DFT results

ScZr2Ni2 (space group C2/m) | DFT-r2SCAN | mean atomic volume: 18.0 A^3/atom
rock salt rubidium bromide | DFT-r2SCAN | mean atomic volume: 41.5 A^3/atom; vs expt.: volume = 40.65 Å³/atom (diffraction)
SrAl2SiO3N2 (space group P2_12_12_1) | PBEsol ΔSCF, scaled to measurement | estimated position of the lowest-energy 4f–5d absorption of trivalent cerium: 3.42 eV
ordered Ti2Ga0.5Al0.5N (space group P-6m2) | DFT-r2SCAN | total magnetic moment per atom: 0.00 μB per atom
NdMnO3 (space group Pnma) | DFT-HSE06 (remark: 4f moments left out) | site magnetic moment (max.): 3.28 μ_B | μ_0M: 0.00 T | energy gain of the FM state over the most stable alternative spin configuration: -7 meV per magnetic atom; vs expt.: ordered moment = 3.22 μB (for Mn, 1.5 K, neutron powder diffraction)
La2C (space group R-3m) | r²SCAN+rVV10 | mean atomic volume: 27.6 A^3/atom
LiSiF5 (space group P-1) | r²SCAN+rVV10 | mean atomic volume: 10.3 A^3/atom
Ba3Pd6In5 (space group Immm) | DFT-r2SCAN | calculated band-gap energy: 0.00 eV
CaMo2O4 (space group Fd-3m), neutral vacant oxygen site | r²SCAN+U | net magnetic moment of the vacancy supercell relative to the pristine supercell: 0.00 μ_B
K2NaCl3 (space group P-3m1) | DFT-r2SCAN | crystallographic density D_x: 2.06 g/cm³ | E_hull (compound itself excluded from the hull): 17 meV per atom | cohesive energy E_c: 3.29 eV per atom
Er2Os2Al (space group Immm) | DFT-r2SCAN (remark: 4f moments left out) | total magnetic moment per atom: 0.00 μB per atom
In7Ga25N32 (space group P-43m), spin-restricted | r²SCANh | calculated band-gap energy: 2.16 eV